First-principles data

Compound & Space group & Case & observed & Functional & Remark & Result \\
\hline
K$_{4}$Cd$_{4}$As$_{2}$BiSb & I4mm, No. 107 & -3.6% biaxial strain in the (110) plane & - & HLE16 & - & computed min. direct gap 0.599 eV \\
Cd2Sn2SiO8 & C2/m & at 10 GPa & - & PBEsol+D3 & doubtful: the cells may differ in a second way, such as a distortion that only some of them made, so their differences needn't come from the stated change & computed min. direct gap 0.993 eV \\
Al$_{7}$PAs$_{2}$Sb$_{4}$ & R3m, No. 160 & at 4 GPa & - & GW (G0W0@PBEsol) & - & computed min. direct gap 1.274 eV \\
In$_{5}$Ga$_{3}$Se$_{7}$S & P3m1, No. 156 & +2.4% biaxial strain in the (0001) plane & - & GW (G0W0@PBEsol) & doubtful: a single step from semilocal orbitals may not be sound here & computed min. direct gap 0.650 eV \\
Pb$_{2}$ZrTiN$_{4}$ & P4mm, No. 99 & - & - & HSE06 hybrid DFT & - & computed min. direct gap 1.168 eV \\
C$_{4}$Cl$_{3}$CoO$_{4}$Ge & R3, No. 146 & at 1 GPa & - & HSE06+D3(BJ) & - & computed min. direct gap 4.662 eV \\
C$_{4}$H$_{6}$N$_{2}$S$_{3}$ & P2$_{1}$/c, No. 14 & - & - & HSE12 & - & computed min. direct gap 4.103 eV \\
ordered In$_{0.75}$Ga$_{0.25}$Te & - & 2D sheet, +1.5% uniaxial strain along a shortest lattice vector & - & HSE06@PBE & - & computed min. direct gap 1.861 eV \\
calcium scandium oxide (CaSc$_{2}$O$_{4}$) & Pnma, No. 62 & +4.5% uniaxial strain along [010] & - & HSE06 hybrid DFT & - & computed min. direct gap 5.198 eV \\
Lu2S3 & Pnma & +1% uniaxial strain along [001] & - & HSEsol & - & computed min. direct gap 1.446 eV \\
CuBS2 & P21 & - & CuBS2 (I-42d): optical gap 3.61 eV (at an unstated temperature, by diffuse reflectance, on a powder) & HSE06 hybrid DFT & - & computed min. direct gap 2.236 eV; hole eff. mass (directional harmonic avg.) 1.539 m0 \\
ZnGaAlSe$_{2}$TeS & P1, No. 1 & - & - & r2SCAN meta-GGA & - & computed min. direct gap 1.957 eV \\
CdGe2Br6 & C2/m & on the lattice of PbGe2Br6 & - & HSE06 hybrid DFT & - & computed min. direct gap 3.481 eV; hole eff. mass (directional harmonic avg.) 1.167 m0; median energy of optical transitions 6.117 eV \\
CaGe4O9 & C2 & +1% biaxial strain in the (010) plane, other dimensions held & - & GW (G0W0@r2SCAN) & - & computed min. direct gap 5.630 eV \\
C$_{3}$H$_{5}$Br$_{5}$NNb & Pna2$_{1}$, No. 33 & - & - & r2SCAN+D3(BJ) & - & computed min. direct gap 2.003 eV \\
WAlO$_{4}$ & C2/m, No. 12 & - & - & LC-ωPBE & - & computed min. direct gap 7.841 eV; median energy of optical transitions 15.40 eV \\
CuAgAs2O4 & P1 & - & - & GW (G0W0@PBEsol) & - & computed min. direct gap 3.296 eV \\
Sc$_{3}$InAl$_{2}$N$_{6}$ & Amm2, No. 38 & +1.2% uniaxial strain along [010] & - & r2SCAN meta-GGA & - & computed min. direct gap 1.189 eV \\
α-TeO2 & P41212 & +2% biaxial strain in the (001) plane & unstrained TeO2 (alpha-TeO2 (paratellurite), P41212): smallest direct gap 3.79 eV (powder, diffuse reflectance spectroscopy) & LAK & - & computed min. direct gap 3.522 eV \\
KSc$_{2}$NbO$_{6}$ & R3, No. 146 & - & - & r2SCAN meta-GGA & - & computed min. direct gap 3.926 eV \\
scandium trichloride (ScCl$_{3}$) & P6$_{3}$/m, No. 176 & - & - & GW (G0W0@PBE) & - & computed min. direct gap 5.916 eV \\
GaAl$_{6}$BN$_{8}$ & P3m1, No. 156 & - & - & DD-r2SCANH & - & computed min. direct gap 5.811 eV \\
C$_{2}$H$_{6}$Cl$_{5}$SeTa & Cmc2$_{1}$, No. 36 & at 1 GPa & - & revM11 & - & computed min. direct gap 8.562 eV \\
AuVO3 & R-3 & - & - & r2SCANh & - & computed min. direct gap 1.352 eV; median energy of optical transitions 3.862 eV \\
C10H10O2S2 & C2/c & +1.5% biaxial strain in the (010) plane & - & DD-r2SCANH & - & computed min. direct gap 6.461 eV \\
α-mercury(II) sulfide & - & at 1 GPa & HgS (red HgS, P3121) at ambient pressure: band gap 2.1 eV & DD-r2SCANH & - & computed min. direct gap 2.430 eV \\
BiAsSe$_{3}$ & R3m, No. 160 & - & - & HSE06+D3 & - & computed min. direct gap 0.868 eV \\
cobalt arsenide sulfide (CoAsS) & P2$_{1}$/c, No. 14 & on the lattice of CoPS & - & HSE06 hybrid DFT & - & computed min. direct gap 1.527 eV \\
HgMg$_{2}$Zn$_{2}$STe$_{4}$ & P1, No. 1 & - & - & HSE06 hybrid DFT & - & computed min. direct gap 1.940 eV \\
NaAu$_{3}$ZrSe$_{2}$S$_{2}$ & Cmm2, No. 35 & on the lattice of NaAg3ZrSe2S2 & - & HSE06 hybrid DFT & - & computed min. direct gap 1.248 eV; median energy of optical transitions 5.039 eV \\
Mg$_{2}$CdZnO$_{4}$ & Pm, No. 6 & +1.6% uniaxial strain along [100], other dimensions held & - & HSE06@PBE & - & computed min. direct gap 2.912 eV \\
Al$_{8}$PAs$_{3}$Sb$_{4}$ & C2, No. 5 & +1.5% uniaxial strain along [010] & - & r2SCAN meta-GGA & - & computed min. direct gap 1.648 eV \\